Calculated properties

| formula | space group | system | method | remark | result | lab value |
|---|---|---|---|---|---|---|
| 2H-SnS2 | - | -2.4% biaxial strain in the (0001) plane | PBE+D3(BJ) | - | static k value 14.3 | unstrained SnS2 (P-3m1): static permittivity 6.2 (along c, infrared reflectivity) |
| Fe6 Ge3 Lu1 Si3 | P-6m2 | +0.8% uniaxial strain along [0001] | GGA-PBE | - | density of states N(E) averaged over approximately EF ± 0.4 eV 0.800 states/eV per atom; spin polarisation near the Fermi level -43.77 %; maximum local spin moment 1.282 μB | - |
| zinc-blende MgSe | F-43m | - | GGA-PBEsol | - | V/N 26.1 Å^3/atom | - |
| HfMoN2 | Pmm2 | - | GGA-PBE | - | V/N 11.0 Å^3/atom | - |
| AlB3N3As | P3m1 | - | r²SCAN+rVV10 | doubtful: it includes the strain energy of another functional's geometry | formation energy per atom -0.84 eV atom⁻¹ | - |
| Al1 Ga2 In1 Se6 | R3 | -1% uniaxial strain along [0001] | GGA-PBEsol | - | lattice constant a 6.590 Å; c-axis length 17.51 Å; ρ_calc 5.713 g/cm³; nearest-neighbor distance averaged over all atoms 2.547 Å; minimum distance from Ga to its nearest neighbors 2.541 Å; d_max from Ga to its first coordination shell 2.670 Å | - |
| RuPd2Co3Si3 | Amm2 | - | PET-OMat-S (machine-learned potential) | - | lowest zone-centre optic mode frequency (negative when imaginary) 100.8 cm^-1 | - |
| rock-salt PbSe | Fm-3m | - | HSE06@PBE | - | calculated bandgap energy 0.70 eV | band gap 0.26 eV (295 K, optical absorption edge) |
| Cs4Mn2O5 | Cm | - | PBE+U | - | formation energy per atom -1.62 eV atom⁻¹ | - |
| Co1 Cu2 Ti1 | Pmmm | - | GGA-PBEsol | - | bulk elastic modulus 180 GPa | - |
| ordered ZnSe0.25Te0.75 | Pm | - | GGA-PBEsol | - | lowest zone-centre optic mode frequency (negative when imaginary) 40.65 cm^-1 | - |
| HfPtS2Se2 | Pm | - | GW (G0W0 from PBE) | - | calculated bandgap energy 1.09 eV | - |